Simulation summary

double perovskite Ca2FeMoO6 / DFT-PBEsol / magnetic moment per atom: 0.4 μB per atom; vs lab value: net moment 0.36 μB/atom (give or take 0.1, with Fe on 4% of the Mo sites, at 5 K, by SQUID magnetometry, on a polycrystal)
tetragonal Ni2Pt (001) surface (I4_1/amd), 11.0 Å slab / PET-OMat-S (machine-learned potential) / E_surf: 2.0 J m⁻²
SrCuO2 (Cmcm), (100) surface, 3.6 Å film / DFT-r2SCAN / average nearest-neighbor distance: 1.981 Å / separation of the film's two opposite outermost atomic planes: 2.352 Å / separation of the closest pair of atoms: 1.868 Å
trigonal AsGaIn2P2 (P-3m1), neutral indium on the phosphorus site (In_P), supercell of 24 atoms / HISS / electronic DOS in a window of about ±0.4 eV centered on the Fermi energy: 0.276 states/eV per atom
monoclinic CaLa2O6Zr (010) surface (P2_1/c), 6.0 Å slab / DFT-HSE06 / ionisation energy: 5.9 eV
monoclinic CaN6Zr5 (010) surface (C2/m), 9.7 Å slab / DFT-HSE06 / electron work function: 2.6 eV
orthorhombic HMgN (110) surface (Ama2), 7.0 Å slab / WC / ionisation energy: 4.6 eV
BeZn2SSe2 (Imm2) / DFT-PBEsol / calculated smallest valence-to-conduction band gap at the same k-point: 2.002 eV